First-principles data

Q: What does DFT (r2SCAN) give for the gadolinium gold oxide Gd3Au5O12 (#2)?
A: The incompressibility is 125 GPa.

Q: What does DFT (PBEsol) give for Nb2CH (P-3m1)?
A: The incompressibility is 244 GPa.

Task: estimate the DFT (r2SCAN) result for beryllium orthovanadate (#5).
Answer: incompressibility 123 GPa

Task: estimate the DFT (r2SCAN) result for GdNbO4 (C2/c).
Answer: incompressibility 143 GPa
As measured, it has a bulk modulus of 164 GPa (powder, high-pressure X-ray diffraction).

Q: What does DFT (r2SCAN) give for intermetallic Zr3Ti5Re (#1)?
A: The incompressibility is 110 GPa.

Q: What does DFT (PBEsol) give for the barium tantalum oxide BaTaO3 (#221)?
A: The incompressibility is 196 GPa.

Q: What does r2SCAN+U+rVV10 give for As2NiO6 (#162)?
A: The incompressibility is 182 GPa.

Q: What does r2SCAN+rVV10 give for HgGa2Ge2Si4Se2 (P-3m1)?
A: The incompressibility is 42 GPa.

Task: estimate the r2SCAN+U result for melilite-type CoK2O7V2.
Answer: incompressibility 42 GPa

Q: What does DFT (r2SCAN) give for Li2Ca2Cu3Zn12 (R-3m)?
A: The incompressibility is 79 GPa.

Task: estimate the r2SCAN+U result for the cadmium nickel platinum oxide CdNiPt2O6 (#65).
Answer: incompressibility 221 GPa

Q: What does r2SCAN+U give for the vanadium molybdenum oxide V2Mo2O11 (#166)?
A: The incompressibility is 52 GPa.

Task: estimate the DFT (r2SCAN) result for the sodium silver aluminum selenide Na2AgAl3Se6 (#15).
Answer: incompressibility 33 GPa

Task: estimate the DFT (r2SCAN) result for the osmium vanadium silicide Os2VSi (#225).
Answer: incompressibility 312 GPa

Task: estimate the DFT (r2SCAN) result for WB (Pnma).
Answer: incompressibility 356 GPa
As measured, WB (I41/amd) has a bulk modulus of 381 GPa (powder, radial X-ray diffraction in a diamond anvil cell to 36 GPa).

Task: estimate the DFT (r2SCAN) result for the potassium molybdenum telluride KMo3Te3 (#176).
Answer: incompressibility 30 GPa

Q: What does DFT (r2SCAN) give for BiSn4PTe4 (I4/m)?
A: The incompressibility is 43 GPa.

Task: estimate the DFT (r2SCAN) result for MgBe2O3 (Cmc21).
Answer: incompressibility 186 GPa

Task: estimate the DFT (r2SCAN) result for TiW4 (R-3m).
Answer: incompressibility 271 GPa

Task: estimate the r2SCAN+rVV10 result for intermetallic LaBi2 (#64).
Answer: incompressibility 54 GPa

Q: What does DFT (r2SCAN) give for Br5GeNbO (#8)?
A: The incompressibility is 7 GPa.

Q: What does r2SCAN+U give for the iron tungsten oxide Fe2W3O8 (#9)?
A: The incompressibility is 189 GPa.

Task: estimate the r2SCAN+rVV10 result for ordered InSb0.75P0.25 (#25).
Answer: incompressibility 50 GPa

Q: What does r2SCAN+U give for the calcium magnesium titanium oxide CaMg30TiO32 (#123)?
A: The incompressibility is 164 GPa.